Calculated properties

formula & space group & theory & effective isotropic shear modulus μ [GPa] & E (polycrystalline average) [GPa] & polycrystalline Poisson's ratio ν & second-order elastic constant C11 [GPa] & second-order elastic constant C12 [GPa] & second-order elastic constant C13 [GPa] & lab value \\
\hline
half-Heusler LaPdBi & - & SCAN & 37.7 & 97.5 & 0.295 & 143 & 47.0 & 47.0 & Young's modulus 83 GPa (half-Heusler, polycrystal, PEM) \\
face-centered cubic Sr & - & GGA-PBEsol & 7.27 & 18.3 & 0.258 & 15.5 & 11.2 & 11.2 & shear modulus 6.03 GPa, Young's modulus 15.7 GPa, Poisson's ratio 0.28 (fcc, polycrystal, derived from measured elastic moduli), C11 17 GPa (from measured phonon spectra), C12 9.9 GPa (single crystal, 298 K) \\
cubic YB6 & Pm-3m & revPBE+D3 & 80.9 & 211 & 0.304 & 481 & 28.4 & 28.4 & Young's modulus 383 GPa \\
perovskite NaMnF3 & - & revPBE & 23.8 & 61.9 & 0.300 & 92.3 & 34.3 & 38.8 & - \\
CaCu5-type LaNi5 & P6/mmm & PBE+D3 & 66.1 & 173 & 0.306 & 223 & 115 & 94.1 & shear modulus 59.2 GPa (ultrasound), Young's modulus 162.8 GPa (0 K, resonant ultrasound), Poisson's ratio 0.31 (ultrasound), C11 190 GPa (hexagonal), C12 96.9 GPa (hexagonal), C13 84.8 GPa (hexagonal) \\
rhombohedral CuCrO2 & R-3m & HSE06+D3 & 59.2 & 160 & 0.352 & 258 & 83.6 & 134 & C11 242 GPa (experimental value quoted from Aktas et al.) \\
orthorhombic CdSb & Pbca & HSE & 22.5 & 57.8 & 0.285 & 69.2 & 32.9 & 26.3 & - \\
alpha-Ti & P63/mmc & OFR2 & 56.0 & 146 & 0.300 & 198 & 87.2 & 78.4 & shear modulus 45.6 GPa (α (hcp), 293 K), Young's modulus 110 GPa (annealed), Poisson's ratio 0.345 (polycrystal), C11 160 GPa (α (hcp), single crystal, 298 K), C12 92 GPa (α, hexagonal close-packed, single crystal, 298 K, adiabatic), C13 69 GPa (hcp, single crystal, 298 K) \\
AlB2-type TiB2 & - & rev-vdW-DF2 & 258 & 581 & 0.124 & 653 & 70.0 & 110 & shear modulus 230 GPa (300 K), Young's modulus 570 GPa (ceramic, commercial tile, manufacturer's static value), Poisson's ratio 0.11 (298 K), C11 690 GPa (hexagonal, single crystal, 298 K), C12 48 GPa (single crystal, dynamic resonance), C13 95.25 GPa (single crystal, 300 K) \\
Au & Fm-3m & r2SCAN+rVV10 & 21.7 & 62.3 & 0.438 & 184 & 159 & 159 & shear modulus 28 GPa (hard), Young's modulus 80 GPa (fcc, 293 K), Poisson's ratio 0.42 (fcc), C11 186 GPa (fcc, single crystal, 298 K), C12 157 GPa (fcc) \\
rutile ZnF2 & - & AM05 & 36.6 & 98.3 & 0.342 & 121 & 85.5 & 88.0 & shear modulus 39.4 GPa, Poisson's ratio 0.334 (rutile, 296 K, Hill average from single-crystal elastic constants, ultrasonic pulse), C11 125.5 GPa, C12 91.8 GPa, C13 83 GPa \\
goslarite (ZnSO4·7H2O) & - & HSEsol & 13.2 & 34.3 & 0.302 & 43.7 & 22.3 & 21.7 & - \\
L12 ZrRh3 & Pm-3m & HSE & 134 & 339 & 0.263 & 374 & 172 & 172 & - \\
rhombohedral K2Ca(CO3)2 & R-3m & PBE+D3 & 22.6 & 58.7 & 0.299 & 121 & 38.9 & 28.3 & - \\
MnP-type NiSi & - & GGA-PBE & 79.4 & 206 & 0.295 & 269 & 162 & 92.7 & NiSi (Pnma): Young's modulus 132 GPa (average in polycrystalline thin film) \\
GaSb-I & - & BEEF-vdW & 27.4 & 67.1 & 0.224 & 66.3 & 27.5 & 27.5 & shear modulus 34.2 GPa (isotropic average of measured elastic constants), Young's modulus 76 GPa (sphalerite), Poisson's ratio 0.3 (sphalerite), C11 88.39 GPa (single crystal, 298 K), C12 40.4 GPa (single crystal, 298 K, adiabatic) \\
cubic La3S4 & I-43d & rev-vdW-DF2 & 34.8 & 91.3 & 0.313 & 130 & 57.5 & 57.5 & - \\
wurtzite InN & P63mc & GGA-PBE & 53.4 & 140 & 0.308 & 200 & 92.6 & 75.8 & C12 104 GPa (wurtzite, 300 K); InN (P63mc): C11 225 GPa (film, grazing-incidence inelastic x-ray scattering), C13 108 GPa (film, grazing-incidence inelastic x-ray scattering) \\
karrooite (MgTi2O5) & Cmcm & r2SCANh & 82.3 & 215 & 0.305 & 342 & 162 & 116 & Young's modulus 250 GPa (298 K) \\
ReB4 & P63/mmc & vdW-DF-cx & 224 & 543 & 0.212 & 572 & 132 & 123 & - \\
hexagonal Lu & P63/mmc & vdW-DF3-opt2 & 34.5 & 84.2 & 0.221 & 97.3 & 29.2 & 24.5 & shear modulus 27.1 GPa, Young's modulus 68.4 GPa (hcp, 300 K), Poisson's ratio 0.261 (hcp, 300 K), C11 86.2 GPa (single crystal), C12 32 GPa (single crystal, ultrasonic), C13 27.8 GPa (hcp, single crystal, 198 K) \\
rock-salt SrTe & Fm-3m & r2SCAN+D3 & 23.4 & 57.9 & 0.236 & 88.8 & 10.5 & 10.5 & - \\
tetragonal CsPb2Br5 & I4/mcm & HSEsol & 9.52 & 23.6 & 0.239 & 35.6 & 19.4 & 7.8 & - \\
Ti2InC & P63/mmc & r2SCAN+D3 & 111 & 265 & 0.194 & 316 & 73.1 & 61.3 & - \\